- trigonal VMoN$_{2}$ (space group P-3m1, #164), +1.5% biaxial strain in the (0001) plane: WC near-Fermi-level density of states (DOS, window half-width ≈ 0.2 eV) 0.484 states/eV per atom, average electron speed at the Fermi level 4.768 10⁵ m/s, E(ε) − E(0) 8.683 meV/atom, mean in-plane stress (negative in compression) 10.20 GPa
- trigonal In$_{2}$Ga$_{5}$AlN$_{8}$ (space group P3m1, #156): HSE06@PBE theoretical bandgap 1.56 eV
- wurtzite gallium nitride: GGA-PBE lattice constant a 3.221 Å, length of lattice vector c 5.247 Å, crystallographic density D$_{x}$ 5.897 g/cm3, mean nearest-neighbor separation 1.969 Å; vs measured: a = 3.189, c = 5.186 Å (wurtzite, single crystal, 5e+19 carriers per cm³, 298 K, high-pressure grown platelets), density = 6.1 g/cm³ (298 K)
- monoclinic CoNiGeSi (space group P2$_{1}$, #4): PET-OMat-S (machine-learned potential) shear modulus (VRH average) 65.33 GPa, modulus of elasticity (Hill average) 173.7 GPa
- cobalt chloride (CoCl$_{2}$), ultrathin sheet: GGA-PBE lowest optical phonon frequency at Γ (imaginary shown as negative) 150.4 1/cm
- orthorhombic TiW$_{2}$ (space group Cmmm, #65), -1.5% biaxial strain in the (001) plane: EAM (force field) V/N 16.1 Å³ per atom
- CsCl-type AlRh: optB88-vdW average electron speed at the Fermi level 4.819 10⁵ m/s, shear modulus (VRH average) 86.63 GPa, modulus of elasticity (Hill average) 226.6 GPa, single-crystal elastic constant C11 286.2 GPa, single-crystal elastic constant C12 152.0 GPa, single-crystal elastic constant C44 102.8 GPa
- trigonal GeInSb$_{3}$Te$_{7}$ (space group P3m1, #156): WC theoretical bandgap 0.00 eV
- orthorhombic GeTiO$_{4}$ (space group Cmmm, #65): PBEsol+U V/N 10.2 Å³ per atom
- cubic magnesium oxide (MgO) (space group Fm-3m, #225), +3% uniaxial strain along [111], other dimensions held: PBEsol+D3 hole eff. mass (directional harmonic avg.) 0.841 m_e
- tetragonal BaSnTi$_{2}$O$_{6}$ (space group P4/mmm, #123): HSEsol theoretical min. direct gap 2.526 eV
- δ′-niobium nitride, -3% biaxial strain in the (10-10) plane: PET-OMAD-S (machine-learned potential) V/N 10.1 Å³ per atom; vs measured: unstrained NbN (P63/mmc): volume = 10.55 Å³/atom (diffraction)
- monoclinic Tl$_{2}$ZnZrS$_{4}$ (space group C2/m, #12), +2% biaxial strain in the (001) plane: HSE06@PBE theoretical min. direct gap 1.988 eV
- hexagonal HfZrN$_{2}$ (space group P-6m2, #187), -3.6% biaxial strain in the (0001) plane, other dimensions held: PET-MAD-S 1.6 (machine-learned potential) (remark: without LO-TO splitting) highest optical phonon frequency at Γ 700 1/cm
- monoclinic TaNbO$_{5}$ (space group P2$_{1}$/m, #11), -4.5% biaxial strain in the (001) plane: GGA-PBEsol (remark: doubtful) hole eff. mass (directional harmonic avg.) 1.988 m_e
- hexagonal TaNbVN$_{3}$ (space group P-6m2, #187), P-6m2 order with 0% unlike pairs: RPBE (remark: doubtful: it includes the strain energy of another functional's geometry) ΔH$_{f}$ -1.14 eV atom⁻¹
- orthorhombic SnSiO$_{4}$ (space group Cmmm, #65): MACE-MPA-0+D3(BJ) (machine-learned potential) ΔH$_{f}$ -2.29 eV atom⁻¹
- arsenic telluride (As$_{2}$Te$_{3}$), ultrathin sheet: r²SCAN effective mass of electrons 0.14 m_e
- Li2TaNbO6 (space group R-3), +4.5% uniaxial strain along [0001]: GGA-PBE average transverse strain -1.330 %
- rhombohedral Cu$_{3}$SbSe$_{4}$ (space group R3m, #160), at 1.5 GPa: PBE+D3(BJ) near-Fermi-level density of states (DOS, window half-width ≈ 0.2 eV) 0.550 states/eV per atom
- rhombohedral Ag$_{2}$Cr$_{3}$NbO$_{8}$ (space group R-3m, #166): PBE+U V/N 12.5 Å³ per atom
- SnPbSeTe (space group P4/mmm), -3% uniaxial strain along [001]: GGA-PBEsol lattice constant a 4.390 Å, length of lattice vector c 6.045 Å, crystallographic density D$_{x}$ 7.592 g/cm3, mean nearest-neighbor separation 3.022 Å, shortest Pb nearest-neighbour distance 3.022 Å, longest center-to-vertex distance in the Pb coordination polyhedron 3.104 Å
- orthorhombic Co$_{2}$Al$_{13}$Cd (space group Amm2, #38): WC V/N 16.1 Å³ per atom
- orthorhombic GeSi$_{3}$O$_{8}$ (space group Immm, #71): GGA-PBEsol effective mass of electrons 0.41 m_e